Calculated properties

According to PET-OMat-S+D3(BJ) (machine-learned potential), rhombohedral AlGa6P7 in R3m (+3% uniaxial deformation along [11-20]) has a strain energy per atom of 6.964 meV per atom and an axial stress under uniaxial loading (tensile positive) of 3.610 GPa.
At the r²SCAN level, monoclinic Rb6ClBr5 in C2/m (under biaxial strain of -1% in the (100) plane) shows a mh* (harmonic average over directions) of 1.219 m_e, a strain energy per atom of 0.911 meV per atom and an avg. in-plane stress (+ = tension) of -0.391 GPa.
At the PET-OMat-S (machine-learned potential) level, orthorhombic NiMnCl4 in Cmmm ([001]–[010] shear strain: +2.25%) shows a strain energy per atom of 0.695 meV per atom and a σ_shear of 0.478 GPa.
At the PBE+D3(BJ) level, trigonal Al2ZnSiO6 in P-3m1 shows an atomic volume of 10.3 Å³/atom.
In the lab, unstrained ZnS (15-layer polytype, R3m) shows a volume of 19.85 Å³/atom (diffraction). At the PET-OMAD-S (machine-learned potential) level, 15R-zinc sulfide (under biaxial strain of -3% in the (0001) plane) shows an atomic volume of 18.4 Å³/atom.
When Ge2As2Te5 (trigonal, P-3m1) at ambient pressure is measured, a = 4.084, c = 17.01 Å and the density is 6.3 g/cm³ (X-ray density). According to rev-vdW-DF2, trigonal Ge2As2Te5 in P-3m1 (P = 3 GPa) has an a of 4.091 Å, a lattice parameter c of 16.19 Å, a density of 6.600 g/cc, an average nearest-neighbor distance of 2.879 Å, a shortest As–neighbor distance in the first coordination shell of 2.834 Å and a distance from arsenic to the furthest atom in its first coordination sphere of 2.983 Å.
According to LDA, trigonal CuGeAl2S5 in P3m1 has an E_form of -0.90 eV atom⁻¹.
According to GGA-PBE, trigonal AlAg2Co2As in P3m1 (+4.5% strain along the [0001] axis, no transverse cell relaxation) has a N(E) within ~0.2 eV of EF of 0.710 states/eV per atom, a strain energy per atom of 7.848 meV per atom and an axial stress under uniaxial loading (tensile positive) of 3.516 GPa.
At the PET-MAD-S 1.6+D3(BJ) (machine-learned potential) level, In2TeSe in R3m shows an elastic stiffness constant C44 of 9.34 GPa.
According to GGA-PBEsol, monoclinic ordered W0.6Mo0.4N in Cm (under biaxial strain of +0.5% in the (100) plane) has an atomic volume of 10.1 Å³/atom.
According to GGA-PBE, cubic ordered Zr0.75Hf0.25 in Pm-3m has a K0 of 94 GPa.
At the rigid-ion Morse (force field) level, orthorhombic ordered BaZr0.5Ti0.5O3 in Pmm2 (initial symmetry Pm) (remark: doubtful) shows an atomic volume of 13.9 Å³/atom.